Computed values

According to HSE06@PBE, the neutral Si vacancy (V_{Si}) (site 1 of 2) in Ge1 Hf1 O8 Si2 in C2 (24-atom cell) has a theoretical width of the largest electronic gap close to E_F of 2.610 eV, a theoretical E_LUMO − E_HOMO of 2.149 eV, a total spin moment m_s of the cell of 4 μB and a maximum atom-resolved spin moment of 0.421 μB. According to PBE+D3(BJ), the neutral O vacancy (V_{O}) in rutile germanium dioxide (48-atom cell) has a theoretical width of the largest electronic gap close to E_F of 1.815 eV and a theoretical E_LUMO − E_HOMO of 1.815 eV. As measured, undoped GeO2 (rutile, P42/mnm) has a band gap of 4.68 eV. According to HSE06@PBE, a neutral S antisite on the Se site (S_{Se}) in Pb3 S2 Se1 in P-3m1 (36-atom cell) has a theoretical width of the largest electronic gap close to E_F of 0.620 eV and a theoretical E_LUMO − E_HOMO of 0.620 eV. According to mBJ, Cd substituting for Ga in GaAlB2N4 in R3m (1 in 4) (remark: doubtful) has a theoretical width of the largest electronic gap close to E_F of 2.517 eV. According to optB88-vdW, a neutral Si antisite on the Pb site (Si_{Pb}) (site 1 of 2) in O8 Pb6 Si1 in P6_3mc (30-atom cell) has a theoretical width of the largest electronic gap close to E_F of 1.342 eV and a theoretical E_LUMO − E_HOMO of 1.342 eV. According to revPBE, In substituting for Pb in PbTiO3 in Cmm2 (under +1% of biaxial strain in the (110) plane, 25% In) has a theoretical width of the largest electronic gap close to E_F of 0.720 eV and a theoretical E_LUMO − E_HOMO of 0.136 eV. According to SCAN, the neutral O vacancy (V_{O}) (site 1 of 5) in Mg1 O5 Zn4 in R3m (30-atom cell) has a theoretical width of the largest electronic gap close to E_F of 1.697 eV and a theoretical E_LUMO − E_HOMO of 1.697 eV. As measured, Mg0.2Zn0.8O (wurtzite, P63mc) has a band gap of 3.58 eV (film, 300 K, UV-Vis transmittance and reflectance). According to r2SCANh, an As-on-Se substitution (As_{Se}) in La1 Na1 O1 Se1 in R3m (1 in 13) has a theoretical width of the largest electronic gap close to E_F of 1.520 eV, a theoretical E_LUMO − E_HOMO of 1.003 eV, a total spin moment m_s of the cell of 1 μB and a maximum atom-resolved spin moment of 0.339 μB.